As measured, SiS2 (I-42d) has a volume of 21.34 Å³/atom (diffraction). When SiS2 [P3121, trigonal] is calculated with DFT (PBE), the V/N is 22.3 Å^3/atom.

When intermetallic VMoZn6 [P4/mmm, tetragonal] is calculated with DFT (PBEsol), the V/N is 13.5 Å^3/atom.

We ran DFT (PBE) on Sn5STe4 [I4/mmm, tetragonal] ((001) in-plane biaxial strain of -0.5%) and found that its V/N is 31.2 Å^3/atom.

Experimentally, unstrained Mo3Pt (Pm-3n) has a volume of 15.50 Å³/atom (diffraction). When A15 Mo3Pt [Pm-3n, cubic] (-0.8% axial strain in the [111] direction) is calculated with DFT (PBEsol), the V/N is 15.2 Å^3/atom.

When the palladium nickel silicide PdNi3Si4 [Pm, monoclinic] (+2.4% axial strain in the [001] direction) is calculated with r2SCAN meta-GGA, the V/N is 12.8 Å^3/atom.

We ran BLYP on the barium titanium lead oxide Ba2TiPbO6 [P4/mmm, tetragonal] and found that its V/N is 15.7 Å^3/atom.

As measured, unstrained CdTe (F-43m) has a volume of 34.01 Å³/atom (diffraction). We ran DFT-LDA on zinc-blende CdTe [F-43m] (-3% uniaxial strain along [111]) and found that its V/N is 33.1 Å^3/atom.

When the gallium bismuth bromide Ga2BiBr [R3m, rhombohedral] is calculated with rev-vdW-DF2, the V/N is 33.4 Å^3/atom.

In the lab, unstrained CuBiS2 (Pnma) shows a volume of 21.81 Å³/atom (diffraction). When emplectite (CuBiS2) ((001) in-plane biaxial strain of +3.6%) is calculated with DFT (PBE), the V/N is 23.1 Å^3/atom.

When HfSi3O8 [P2/m] is calculated with PET-MAD-S 1.6+D3(BJ) (machine-learned potential), the V/N is 8.8 Å^3/atom.

When zinc-blende SiGe [F-43m] (+1.5% biaxial strain in the (001) plane) is calculated with GFN1-xTB (tight binding), the V/N is 23.5 Å^3/atom.

When Cu3VO4 [I-42m] (at 4 GPa) is calculated with DFT (PBE), the V/N is 11.6 Å^3/atom.

When Hg2Ag4Cl5Br [P3m1] is calculated with PET-OMAD-S (machine-learned potential), the V/N is 28.1 Å^3/atom.

When SiO2 (P3221) is measured, the volume is 12.55 Å³/atom (diffraction). When SiO2 [Ima2, orthorhombic] is calculated with r2SCAN meta-GGA, the V/N is 17.9 Å^3/atom.

We ran MS2 on AlGaB2N4 [Amm2, orthorhombic] and found that its V/N is 8.3 Å^3/atom.

We ran r2SCAN+D3(BJ) on Mo3ReS4Te4 [Pm, monoclinic] and found that its V/N is 21.3 Å^3/atom.